crystal; symmetry; case; experimental value; functional; remark; result
MoSiC2; P3m1; +2.4% biaxial strain in the (10-10) plane; -; LDA; -; mean atomic volume 11.5 Å³/atom
GeNiRuSi; P21/m, No. 11; -; -; PBE; -; mean atomic volume 13.8 Å³/atom
cubic barium fluoride; Fm-3m, No. 225; -; -; rev-vdW-DF2; doubtful; harmonic average of the effective mass of holes over crystal directions 3.768 m₀
α-zirconium monosilicide; Pnma, No. 62; (010)-plane biaxial strain: +0.75%; unstrained ZrSi (Pnma): volume = 17.41 Å³/atom (diffraction); PBE; -; mean atomic volume 17.9 Å³/atom
GeTiY; P4/nmm, No. 129; (001)-plane biaxial strain: +2.4%; unstrained GeTiY (P4/nmm): volume = 20.85 Å³/atom (diffraction); PBEsol; -; mean atomic volume 21.0 Å³/atom
GeHf2; I4/mcm, No. 140; +3% biaxial strain in (100), no Poisson relaxation; -; r²SCAN; -; "⟨d_NN⟩ 2.810 Å; shortest Ge–neighbor distance in the first coordination shell 2.713 Å; first-shell Ge bond distance (max.) 2.883 Å"
Cs3HBr2; P-6m2; -; -; PET-MAD-S 1.6 (machine-learned potential); -; mean atomic volume 43.5 Å³/atom
Nb6CoCu; Pm-3; -; -; revTPSS; -; density of electronic states g(E) within roughly 0.2 eV on either side of the Fermi level 0.960 states/eV per atom
MgZn3O4; I-42m; +1.5% biaxial strain in the (001) plane, other dimensions held; -; rigid-ion Morse (force field); -; "energy relative to the unstrained structure 4.691 meV per atom; average in-plane normal stress (+ tensile, − compressive) 4.106 GPa"
magnesium metasilicate (MgSiO3); Cm, No. 8; 5 GPa; MgSiO3 (enstatite, Pbca) at ambient pressure: band gap = 8.8 eV (300 K, normal-incidence specular reflectance); r²SCAN; -; computed bandgap energy 2.65 eV
MnRh2Ti; Fm-3m, No. 225; -; -; PBEsol; -; "crystal density 9.203 g cm⁻³; ⟨d_NN⟩ 2.625 Å; unit-cell parameter a 6.062 Å; average nearest-neighbor distance at the 8-coordinate Ti site 2.625 Å"
24R-silicon carbide; -; uniaxial strain ε = -0.75% along [0001]; unstrained SiC (24-layer polytype, R3m): volume = 10.37 Å³/atom (diffraction); PET-MAD-S 1.6 (machine-learned potential); -; mean atomic volume 10.3 Å³/atom
rock-salt tin monophosphide; Fm-3m, No. 225; -; -; PBE+D3; -; "density of electronic states g(E) within roughly 0.2 eV on either side of the Fermi level 0.317 states/eV per atom; mean Fermi velocity ⟨v_F⟩ 13.91 10⁵ m/s"
TiBiFe2O6; R3; +3.38% shear strain between [11-20] and [0001]; -; PBE; not the ground state; net magnetic moment μ 0.90 Bohr magnetons per atom
Ge4S2SeTe; Pm, No. 6; -; -; LDA; -; harmonic average of the effective mass of holes over crystal directions 0.630 m₀
zinc metavanadate (ZnV2O6); C2/m, No. 12; (100)-plane biaxial strain: +0.8%; -; PBE; doubtful: this method may have relaxed the cell to another structure than the given one; "energy relative to the unstrained structure 0.863 meV per atom; average in-plane normal stress (+ tensile, − compressive) 1.472 GPa"
CaCr3LaO7; P21, No. 4; -; -; r²SCAN; -; net magnetic moment μ 0.25 Bohr magnetons per atom
SnSe2; -; sheet; -; GLLB-SC; -; computed bandgap energy 1.56 eV
GaGeNb3V3; R3, No. 146; -; -; PBEsol; -; E_form -0.24 eV atom⁻¹
BrClK2; R-3m, No. 166; (0001)-plane biaxial strain: +2.25%; -; PET-OMat-S (machine-learned potential); -; mean atomic volume 35.9 Å³/atom
B4GaN3P2; R3m, No. 160; (0001)-plane biaxial strain: +3%; -; GFN1-xTB (tight binding); -; mean atomic volume 10.1 Å³/atom
IrCu2Al3; Fmm2; at 6 GPa; -; r²SCAN; -; "unit-cell parameter a 4.561 Å; lattice parameter b 8.218 Å; cell length c 8.457 Å; crystal density 8.386 g cm⁻³; ⟨d_NN⟩ 2.393 Å; shortest Cu–neighbor distance in the first coordination shell 2.281 Å"
B2 CoAl; Pm-3m; -; -; PBEsol; without LO-TO splitting; ω_max(Γ) 342 1/cm
HgNSbTi; P3m1, No. 156; 6 GPa; -; PBE; doubtful; density of electronic states g(E) within roughly 0.2 eV on either side of the Fermi level 0.131 states/eV per atom